Crystal	Symmetry	System	lab value	Functional	Remark	Average volume per atom [Å³ per atom]
Z phase (TaCrN)	-	-1.5% (001) biaxial strain	-	MACE-MPA-0 (machine-learned potential)	-	11.0
C4F12P2	P-1, #2	-	-	PET-MAD-S 1.6+D3(BJ) (machine-learned potential)	-	13.2
LiSeO3F	C2/m, #12	-	-	rVV10	-	13.8
LaYAuZn	F-43m, #216	-	-	PET-OMat-S (machine-learned potential)	-	25.2
ordered AlP0.25As0.5Sb0.25	I-42m, #121	+2% [100] uniaxial strain	-	DFT (PBEsol)	-	23.8
LiLuC2O6	R-3	+0.8% uniaxial strain along [0001]	-	rMS-RPBEl	-	11.2
H5NBr2	Imm2, #44	pressurized to 6 GPa	-	vdW-DF3-opt2	-	12.4
Li2GeMoN4	I-4	-	-	DFT (PBEsol)	-	11.8
Mg2ScAl3O8	Cm, #8	-	-	DFT (PBEsol)	-	9.1
ordered InP0.25As0.25Sb0.5	Pmm2, #25	pressurized to 1.5 GPa	-	r²SCANh	-	29.9
KRbCl2F2	Cmcm	-	-	mBEEF	-	24.2
MnPd2In	Fm-3m	+1.5% biaxial strain in the (001) plane	-	MACE-MPA-0 (machine-learned potential)	-	16.5
PbLaKSeTe2	Cmcm, #63	-	-	DFT (PBEsol)	-	36.0
Sb2Se2Te	R-3m, #166	-1% [11-20] uniaxial strain	unstrained Sb2Se2Te (R3m): volume 28.79 Å³/atom (diffraction)	HSE06+D3(BJ)	-	26.7
Ca2AuB	R3m, #160	-	-	SevenNet-l3i5 (machine-learned potential)	-	26.2
SrAl5	F-43m, #216	-	-	DFT (PBEsol)	-	20.6
Mn3Ga2Al	Cmmm, #65	-	-	r²SCAN+rVV10	-	13.3
Mo3N2	R-3c, #167	-	-	GAM	-	11.4
FrRb2Ag3Bi2	R-3m, #166	-	-	MS0	-	36.9
Ga3NAs2	P3m1, #156	pressurized to 3 GPa	-	DFT (r2SCAN)	-	18.2
L12 Pd3Sn	-	+3.6% (001) biaxial strain	unstrained Pd3Sn (Pm-3m): volume 15.61 Å³/atom (diffraction)	PET-OMat-S (machine-learned potential)	-	16.9
Pt2Cu3	R-3m, #166	-	-	vdW-DF-C09	-	13.1
La2Ir2Ni	C2/m, #12	-	-	DFT (r2SCAN)	-	21.0
Hf2TiSiC4	P3m1, #156	-	-	SevenNet-l3i5 (machine-learned potential)	-	13.8
BaCa3S4	P4/mmm	at 2 GPa	-	hybrid DFT (HSE06)	-	25.1
Au3TaSe2Te2	Cmm2	-	-	PET-MAD-S 1.6 (machine-learned potential)	-	28.7
TiNbSi4	P-1, #2	-	-	DFT (r2SCAN)	-	14.6
Zr3SeTe5	P3m1, #156	-0.8% (0001) biaxial strain	-	r²SCAN+D3(BJ)	-	29.6
ordered AlI0.5Cl0.5Br2	P1, #1	-	-	rVV10	doubtful: it relaxed to a cell whose proportions differ from the given one's by over 8%	28.5
WCo3Al2	P4/mmm, #123	-0.75% (001) biaxial strain	-	AM05	-	11.5
AgLaSn	P4/nmm, #129	-	-	MACE-MPA-0 (machine-learned potential)	-	27.5
B4PAs2Sb	Pmm2, #25	+0.5% (100) biaxial strain	-	DFT (r2SCAN)	-	14.3